Calculated properties

cubic Zr7S8 (Fm-3m, cubic) by DFT-r2SCAN → volume per atom 18.6 Å³ per atom
PtSiS (Pbca) by r2SCAN+rVV10 → volume per atom 16.5 Å³ per atom
rhombohedral Na8Li(CN2)3(N3)3 (R3m, rhombohedral) by DFT-r2SCAN → volume per atom 13.6 Å³ per atom
TaSbO4 (C2/c) by r2SCANh → volume per atom 13.2 Å³ per atom; vs measured: TaSbO4 (Pnna): volume = 13.37 Å³/atom (diffraction)
2H-LiNbS2 by r2SCAN+rVV10 → volume per atom 15.7 Å³ per atom; vs measured: volume = 15.49 Å³/atom (diffraction)
orthorhombic Li2PdH4 (Cmce, orthorhombic) by DFT-r2SCAN → volume per atom 8.7 Å³ per atom
monoclinic Mn4Ti3Ge2O18 (C2/m, monoclinic) by r2SCAN+U → volume per atom 10.2 Å³ per atom
cubic KMn7O12 (Im-3, cubic) by DFT-r2SCAN → volume per atom 9.9 Å³ per atom
SnGe4Se5 (R3m) by r2SCAN+rVV10 → volume per atom 23.8 Å³ per atom
monoclinic Ag2Zn2Fe(PO4)3 (P21, monoclinic) by r2SCAN+U → volume per atom 14.1 Å³ per atom
Zr2MnCo4SnSb2 (P3m1) by DFT-r2SCAN → volume per atom 16.6 Å³ per atom
orthorhombic Tl2HgS2 (Pnnm, orthorhombic) by DFT-r2SCAN → volume per atom 30.6 Å³ per atom
rhombohedral Ti2V4C5 (R-3m, rhombohedral) by DFT-r2SCAN → volume per atom 9.9 Å³ per atom
monoclinic RbTl2LaSeS2 (P21/m, monoclinic) by r2SCAN+rVV10 → volume per atom 33.1 Å³ per atom
Ti3NbO7N (Cm) by DFT-r2SCAN → volume per atom 11.8 Å³ per atom
hexagonal NaGeBO3 (P63, hexagonal) by DFT-HSE06 → volume per atom 17.8 Å³ per atom
orthorhombic NaLiTiOF4 (Pnma, orthorhombic) by r2SCAN+rVV10 → volume per atom 12.9 Å³ per atom
trigonal ZrMo2O8 (P-3m1, trigonal) by r2SCAN+rVV10 → volume per atom 15.3 Å³ per atom; vs measured: ZrMo2O8 (C2/c): volume = 13.00 Å³/atom (diffraction)
orthorhombic Na2GeS3 (Aea2, orthorhombic) by DFT-r2SCAN → volume per atom 23.4 Å³ per atom
monoclinic TiWO5 (P21/c, monoclinic) by r2SCAN+U → volume per atom 11.2 Å³ per atom
trigonal BiCoTeO6 (P-31c, trigonal) by r2SCAN+U → volume per atom 12.4 Å³ per atom
monoclinic FePdSb2Te2 (P21, monoclinic) by DFT-r2SCAN → volume per atom 23.0 Å³ per atom
tetragonal BeWO4 (I41/amd, tetragonal) by DFT-HSE06 → volume per atom 8.9 Å³ per atom
Ba(IO3)2 (Fdd2) by r2SCAN+rVV10 → volume per atom 18.5 Å³ per atom